Simulation summary

## ordered Hf0.5Zr0.5O2 in P2_1/m, +2% biaxial strain in the (001) plane
rSCAN results
calculated smallest direct gap: 4.818 eV

## Cd2SSe in P3m1
revTPSS results
calculated smallest direct gap: 0.910 eV

## ordered InP0.5As0.5 in P3m1, +3% biaxial strain in the (0001) plane
AM05 results
remark: doubtful: the gap is so narrow that the bands may be crossed or inverted
calculated smallest direct gap: 0.143 eV

## Se in P3_121, +3% biaxial strain in the (0001) plane
HSE06@PBE results
calculated smallest direct gap: 1.450 eV
measured: unstrained Se (P3221): smallest direct gap 1.95 eV (at an unstated temperature)

## ordered Ge0.25Si0.75O2 in C2/m, -1% uniaxial strain along [001]
DFT (PBEsol) results
calculated smallest direct gap: 3.747 eV

## PbSi9 in I-4
GLLB-SC results
calculated smallest direct gap: 1.416 eV

## HgZnSiS4 in I-4, on the lattice of HgZnSiSe4
hybrid DFT (HSE06) results
calculated smallest direct gap: 2.511 eV

## In3GaN4 in P3m1, +1% biaxial strain in the (0001) plane
DFT (PBEsol) results
remark: doubtful: the gap is so narrow that the bands may be crossed or inverted
calculated smallest direct gap: 0.047 eV

## CuI in P3m1
DFT (LDA) results
calculated smallest direct gap: 1.791 eV
measured: CuI (F-43m): band gap 2.9 eV (298 K, direct)

## ScAl3O6 in R3, +3.6% uniaxial strain along [0001]
DFT (PBEsol) results
calculated smallest direct gap: 5.328 eV

## ordered In0.75Ga0.25Se0.75S0.25 in P3m1, at 8 GPa
HSE06@PBE results
calculated smallest direct gap: 1.575 eV

## TaNb2VO10 in Pm
DFT (PBE) results
calculated smallest direct gap: 1.796 eV

## Ge11Si in Cm
DFT (r2SCAN) results
calculated smallest direct gap: 0.493 eV

## KLi4NbO5 in P-1, +3% biaxial strain in the (001) plane
HSE06@PBE results
calculated smallest direct gap: 5.982 eV

## HfZr2SnS8 in I-4
DFT (PBEsol) results
calculated smallest direct gap: 1.065 eV

## CuGaSiO4 in I2_12_12_1, at 3 GPa
HSE03 results
calculated smallest direct gap: 1.897 eV

## ordered Ba0.5Ca0.5F2 in P4/mmm, on the lattice of BaSrF4
DFT (PBE) results
calculated smallest direct gap: 6.178 eV

## ordered In0.5Ga0.5P0.5As0.5 in P3m1
HSE03 results
calculated smallest direct gap: 0.492 eV

## calcite-type ScBO3, +2.4% shear strain between [0001] and [1-100]
HSEsol results
calculated smallest direct gap: 6.296 eV

## GeTiO3 in R-3, -1% biaxial strain in the (0001) plane
rev-vdW-DF2 results
remark: doubtful
calculated smallest direct gap: 1.554 eV

## defect chalcopyrite CdAl2Te4
PBE0@PBE results
calculated smallest direct gap: 2.977 eV

## HfZr3O8 in C2/m, at 8 GPa
rSCAN results
calculated smallest direct gap: 4.278 eV

## BiSbSeTe2, sheet, +0.5% biaxial strain in its plane
DFT (PBE) results
calculated smallest direct gap: 0.965 eV

## ordered In0.5Ga0.5P in Pmn2_1, +2% uniaxial strain along [100]
HSE06@PBE results
calculated smallest direct gap: 1.785 eV
measured: unstrained In0.5Ga0.5P (alloy, F-43m): band gap 1.9 eV (295 K)